1. CdZn5S3Se3 [Cm]: DFT (LDA) hole mass (harmonic mean over directions) 0.320 m_e
2. ordered Zn0.25Cd0.75S [Cm]: DFT-PBEsol volume 23.2 Å³ per atom
3. Pb3ZrHf2O9 [P-3m1]: r²SCAN+rVV10 mean electron effective mass 0.29 electron masses
4. Fe2Ni [I4/mmm], +1.6% biaxial strain in the (001) plane: DFT-PBE volume 11.6 Å³ per atom
5. VReS4, sheet, +4.5% uniaxial strain along a shortest lattice vector: DFT-r2SCAN electron affinity 4.93 eV
6. Ta3N5 [Cmcm], +0.8% biaxial strain in the (001) plane: PET-OMat-S (machine-learned potential) energy relative to the unstrained cell 2.456 meV/atom, mean in-plane stress, positive in tension 3.730 GPa
7. L12 Ag3Au: PET-OMat-S (machine-learned potential) longitudinal speed of sound in a polycrystal 3.246 km/s, transverse speed of sound in a polycrystal 1.390 km/s, elastic Debye temperature 179.1 K
8. LiLaVO4 [P4/nmm]: PBE+U volume 12.6 Å³ per atom
9. ordered PbS0.25Se0.25Te0.5 [C2/m]: DFT (LDA) (remark: doubtful) mean electron effective mass 0.11 electron masses
10. Cu2InSn [P4/mmm]: WC mean Fermi velocity 10.36 10⁵ m/s
11. A-type La2O3: DFT-PBE elastic constant C33 129.5 GPa, elastic constant C44 56.31 GPa
12. Ti2NbVN4 [R3m]: RPBE density of states within about 0.2 eV of the Fermi level 0.501 states/eV per atom
13. Al3PAs2 [Imm2]: DFT-PBE (remark: doubtful) mean electron effective mass 0.33 electron masses
14. InGaS3 [R-3], -0.75% uniaxial strain along [0001]: r²SCAN+D3(BJ) volume 19.8 Å³ per atom
15. SrCd2As2 [P-3m1], +2.4% biaxial strain in the (0001) plane: DFT-PBEsol energy relative to the unstrained cell 9.525 meV/atom, mean in-plane stress, positive in tension 2.565 GPa
16. In4TeSeS2 [P3m1]: PET-OMAD-S+D3(BJ) (machine-learned potential) formation energy -0.43 eV per atom
17. NbWCN [Pmm2], +2.25% shear strain between [001] and [010]: DFT-PBE density of states within about 0.2 eV of the Fermi level 0.116 states/eV per atom, energy relative to the unstrained cell 3.641 meV/atom, shear stress 4.697 GPa
18. NbNCl [Pmn21]: DFT-PBEsol theoretical band gap 0.00 eV
19. BiTaO4 [Cmmm], started as P2/m: MACE-MPA-0 (machine-learned potential) volume 14.6 Å³ per atom [measured: BiTaO4 (Pnna): volume 13.72 Å³/atom (diffraction)]
20. TiRuP [P-62m], at 2 GPa: PET-MAD-S 1.6 (machine-learned potential) volume 13.6 Å³ per atom
21. AgCrTe2 [R3m]: DFT (LDA) volume 24.7 Å³ per atom
22. ordered Hf0.25Zr0.5Ti0.25O2 [R-3m]: DFT-PBEsol hole mass (harmonic mean over directions) 0.732 m_e
23. KNaSbNbO6 [F-43m], +3% biaxial strain in the (110) plane, other dimensions held: HSE06@PBE theoretical smallest direct gap 3.406 eV
24. W2MoGe3Si3 [Cm], -1.5% biaxial strain in the (001) plane: rev-vdW-DF2 theoretical band gap 0.00 eV
25. PdAg5Sn2 [Pmm2], +2% biaxial strain in the (100) plane: DFT-PBE lattice constant a 4.700 Å, lattice constant b 6.089 Å, lattice constant c 5.374 Å, density 9.536 g/cm³, mean distance to the nearest neighbour 2.892 Å, shortest distance from Pd to its first shell of neighbours 2.825 Å
26. NbWMo2S8 [Imm2], -1.5% biaxial strain in the (010) plane: PBE+D3(BJ) volume 17.1 Å³ per atom
27. PbSnSSe [R3m]: DFT-PBEsol lowest optical phonon at the zone centre (negative if imaginary) 42.38 cm⁻¹
28. fluorite-type IrO2: optB88-vdW density of states within about 0.2 eV of the Fermi level 0.464 states/eV per atom, mean Fermi velocity 4.661 10⁵ m/s, energy relative to the rutile structure 364.9 meV/atom
29. Na2SeO [P31m]: DFT (LDA) theoretical smallest direct gap 1.035 eV
30. GaB5N3P3 [P-6m2]: rev-vdW-DF2 lattice constant a 3.036 Å, lattice constant c 19.97 Å, density 2.695 g/cm³, mean distance to the nearest neighbour 1.754 Å
31. Pb3Se2Te [Immm]: DFT-PBE (remark: doubtful) mean electron effective mass 0.14 electron masses
32. Ni6BSi2 [P-62m], -0.5% biaxial strain in the (0001) plane: DFT-PBE lattice constant a 6.104 Å, lattice constant c 2.880 Å, density 7.492 g/cm³, mean distance to the nearest neighbour 2.235 Å, shortest distance from Ni to its first shell of neighbours 2.074 Å, longest distance from Ni to its first shell of neighbours 2.880 Å [measured: unstrained Ni6BSi2 (Fe2P type (C22), P-62m): a = 6.105, c = 2.875 Å]